DFT results

1. VTi2ScO6 (space group R3, no. 146): r²SCAN lattice parameter along the a axis 5.162 Å, c-axis length 14.03 Å, D_calc 4.427 g/cm³, mean nearest-neighbour (NN) spacing 1.982 Å
2. downeyite (selenious anhydride): r2SCAN+D3(BJ) lattice parameter along the a axis 8.289 Å, c-axis length 5.069 Å, D_calc 4.232 g/cm³, mean nearest-neighbour (NN) spacing 1.695 Å, distance from selenium to the closest atom in its first coordination shell 1.639 Å, largest Se–ligand distance in the first coordination shell 1.807 Å [lab value: a = 8.37, c = 5.06 Å (selenolite), density = 4.162 g/cm³ (selenolite)]
3. CuNi6Ge (space group P-6m2, no. 187), +1% uniaxial strain parallel to [1-100]: GGA-PBEsol lattice parameter along the a axis 4.999 Å, c-axis length 4.029 Å, D_calc 9.366 g/cm³, mean nearest-neighbour (NN) spacing 2.459 Å, distance from germanium to the closest atom in its first coordination shell 2.473 Å, largest Ge–ligand distance in the first coordination shell 2.502 Å
4. Y8ON (space group C2, no. 5): r²SCAN lattice parameter along the a axis 11.72 Å, lattice constant b 5.360 Å, c-axis length 10.54 Å, D_calc 4.169 g/cm³, mean nearest-neighbour (NN) spacing 2.192 Å, ∠(a, c) of the conventional cell 116.9 deg
5. NiMn4Ta5 (space group P4/mmm, no. 123), 4 GPa: r²SCAN lattice parameter along the a axis 3.037 Å, c-axis length 15.15 Å, D_calc 14.06 g/cm³, mean nearest-neighbour (NN) spacing 2.621 Å, distance from tantalum to the closest atom in its first coordination shell 2.610 Å, largest Ta–ligand distance in the first coordination shell 2.642 Å
6. YLa3Ba3O9 (space group R3, no. 146): GGA-PBEsol lattice parameter along the a axis 6.228 Å, c-axis length 26.66 Å, D_calc 5.907 g/cm³, mean nearest-neighbour (NN) spacing 2.365 Å
7. C4H10N4O2 (space group P-1, no. 2), 2 GPa: HSE06+D3 lattice parameter along the a axis 4.934 Å, lattice constant b 7.652 Å, c-axis length 8.640 Å, D_calc 1.618 g/cm³, mean nearest-neighbour (NN) spacing 1.086 Å, distance from nitrogen to the closest atom in its first coordination shell 1.007 Å [lab value: C4H10N4O2 (P-1): a = 5.112, b = 7.944, c = 9.247 Å (295 K, X-ray diffraction, on the paper's own axes)]
8. AgPdHf (space group I4mm, no. 107): r²SCAN lattice parameter along the a axis 3.466 Å, c-axis length 8.740 Å, D_calc 12.43 g/cm³, mean nearest-neighbour (NN) spacing 2.806 Å, distance from palladium to the closest atom in its first coordination shell 2.789 Å, largest Pd–ligand distance in the first coordination shell 3.039 Å
9. Au3AlSbBi (space group P21/m): GGA-PBEsol lattice parameter along the a axis 7.079 Å, lattice constant b 4.146 Å, c-axis length 8.937 Å, D_calc 12.19 g/cm³, mean nearest-neighbour (NN) spacing 2.684 Å, ∠(a, c) of the conventional cell 99.92 deg
10. Co4Ir2MoTa (space group Cmmm, no. 65): GGA-PBEsol lattice parameter along the a axis 7.275 Å, lattice constant b 7.413 Å, c-axis length 3.700 Å, D_calc 14.93 g/cm³, mean nearest-neighbour (NN) spacing 2.574 Å, distance from cobalt to the closest atom in its first coordination shell 2.558 Å
11. ordered In0.8Al0.2P (space group I-4m2, no. 119): r²SCAN lattice parameter along the a axis 4.109 Å, c-axis length 29.11 Å, D_calc 4.333 g/cm³, mean nearest-neighbour (NN) spacing 2.503 Å
12. SnBa2Te3 (space group C2/c, no. 15), 1.5 GPa: HSE lattice parameter along the a axis 15.11 Å, lattice constant b 6.830 Å, c-axis length 9.517 Å, D_calc 5.531 g/cm³, mean nearest-neighbour (NN) spacing 3.212 Å, distance from tin to the closest atom in its first coordination shell 2.969 Å
13. Ir3Ru2NiBa3As6 (space group F222, no. 22): r²SCAN lattice parameter along the a axis 5.818 Å, lattice constant b 12.76 Å, c-axis length 17.25 Å, D_calc 8.810 g/cm³, mean nearest-neighbour (NN) spacing 2.621 Å, distance from iridium to the closest atom in its first coordination shell 2.419 Å
14. Ga7InSe7S (space group P3m1, no. 156), 4.5 GPa: r2SCAN+D3(BJ) lattice parameter along the a axis 3.678 Å, c-axis length 30.45 Å, D_calc 5.529 g/cm³, mean nearest-neighbour (NN) spacing 2.418 Å, distance from gallium to the closest atom in its first coordination shell 2.343 Å, largest Ga–ligand distance in the first coordination shell 2.556 Å
15. ZnCdMg2S4 (space group Cm, no. 8), 6 GPa: r²SCAN lattice parameter along the a axis 6.752 Å, lattice constant b 11.66 Å, c-axis length 12.84 Å, D_calc 3.549 g/cm³, mean nearest-neighbour (NN) spacing 2.341 Å, distance from magnesium to the closest atom in its first coordination shell 2.365 Å
16. In2KTlO2 (space group Cm, no. 8), 6 GPa: r²SCAN lattice parameter along the a axis 11.23 Å, lattice constant b 3.300 Å, c-axis length 6.325 Å, D_calc 7.266 g/cm³, mean nearest-neighbour (NN) spacing 2.337 Å, distance from thallium to the closest atom in its first coordination shell 2.707 Å